Computed values

At the r²SCAN level, antiperovskite Sc3InN (space group Pm-3m) (remark: metallic, and in good metals electrons carry most of the heat) shows an electronic thermal conductivity κ_e at 300 K estimated using the Wiedemann-Franz law of 34 W m⁻¹ K⁻¹, a Pugh ratio (K/G) of 1.27, a longitudinal elastic wave velocity (v_l) of 6.85 km/s, a transverse wave speed c_T of 4.24 km/s, a mean sound speed of 4.68 km/s, a Debye temperature T_D of 535 K and a minimum lattice thermal conductivity κ_min of 1.3 W m⁻¹ K⁻¹.

At the r²SCAN+rVV10 level, Nb2CTeSe (space group P3m1) (remark: metallic, and in good metals electrons carry most of the heat) shows a Wiedemann–Franz estimate of the electron thermal conductivity in r2SCAN at 300 K of 7.0 W m⁻¹ K⁻¹, a Pugh ratio (K/G) of 1.41, a longitudinal elastic wave velocity (v_l) of 4.26 km/s, a transverse wave speed c_T of 2.57 km/s, a mean sound speed of 2.84 km/s, a Debye temperature T_D of 320 K and a minimum lattice thermal conductivity κ_min of 0.75 W m⁻¹ K⁻¹.

At the r²SCAN level, SrIr2Si2 (space group I4/mmm) (remark: metallic, and in good metals electrons carry most of the heat) shows an electronic thermal conductivity κ_e at 300 K estimated using the Wiedemann-Franz law of 48 W m⁻¹ K⁻¹, a Pugh ratio (K/G) of 1.25, a longitudinal elastic wave velocity (v_l) of 4.92 km/s, a transverse wave speed c_T of 3.06 km/s, a mean sound speed of 3.37 km/s, a Debye temperature T_D of 384 K and a minimum lattice thermal conductivity κ_min of 0.90 W m⁻¹ K⁻¹.

At the r²SCAN level, MnCo8 (space group I4/mmm) (remark: metallic, and in good metals electrons carry most of the heat) shows an electronic thermal conductivity at 300 K from the Wiedemann–Franz law (PBEsol) of 90 W m⁻¹ K⁻¹, a Pugh ratio (K/G) of 2.40, a longitudinal elastic wave velocity (v_l) of 5.90 km/s, a transverse wave speed c_T of 3.05 km/s, a mean sound speed of 3.42 km/s, a Debye temperature T_D of 455 K and a minimum lattice thermal conductivity κ_min of 1.3 W m⁻¹ K⁻¹.

According to r²SCAN, NbP (space group P-6m2) (remark: metallic, and in good metals electrons carry most of the heat) has an electronic thermal conductivity κ_e at 300 K estimated using the Wiedemann-Franz law of 32 W m⁻¹ K⁻¹, a Pugh ratio (K/G) of 1.62, a longitudinal elastic wave velocity (v_l) of 7.39 km/s, a transverse wave speed c_T of 4.30 km/s, a mean sound speed of 4.78 km/s, a Debye temperature T_D of 564 K and a minimum lattice thermal conductivity κ_min of 1.4 W m⁻¹ K⁻¹.

At the r²SCAN level, YPt2Al (space group P63/mmc) (remark: metallic, and in good metals electrons carry most of the heat) shows an electronic thermal conductivity κ_e at 300 K estimated using the Wiedemann-Franz law of 40 W m⁻¹ K⁻¹, a Pugh ratio (K/G) of 2.74, a longitudinal elastic wave velocity (v_l) of 4.25 km/s, a transverse wave speed c_T of 2.11 km/s, a mean sound speed of 2.37 km/s, a Debye temperature T_D of 266 K and a minimum lattice thermal conductivity κ_min of 0.67 W m⁻¹ K⁻¹.

According to r²SCAN, Ir3Zn (space group I4/mmm) (remark: metallic, and in good metals electrons carry most of the heat) has an electronic thermal conductivity κ_e at 300 K estimated using the Wiedemann-Franz law of 78 W m⁻¹ K⁻¹, a Pugh ratio (K/G) of 2.21, a longitudinal elastic wave velocity (v_l) of 5.03 km/s, a transverse wave speed c_T of 2.67 km/s, a mean sound speed of 2.98 km/s, a Debye temperature T_D of 369 K and a minimum lattice thermal conductivity κ_min of 0.99 W m⁻¹ K⁻¹.

According to r²SCAN, Mo2C (space group R-3m) (remark: metallic, and in good metals electrons carry most of the heat) has an electronic thermal conductivity κ_e at 300 K estimated using the Wiedemann-Franz law of 51 W m⁻¹ K⁻¹, a Pugh ratio (K/G) of 2.49, a longitudinal elastic wave velocity (v_l) of 6.95 km/s, a transverse wave speed c_T of 3.56 km/s, a mean sound speed of 3.98 km/s, a Debye temperature T_D of 513 K and a minimum lattice thermal conductivity κ_min of 1.5 W m⁻¹ K⁻¹. When Mo2C (Pbcn) is measured, the longitudinal speed of sound is 6.906 km/s (polycrystal, ultrasonic pulse-echo), the transverse speed of sound is 3.905 km/s (polycrystal, ultrasonic pulse-echo), the mean speed of sound is 4.343 km/s (polycrystal, ultrasonic pulse-echo) and the Debye temperature is 559 K (polycrystal, from elastic constants, ultrasonic pulse-echo).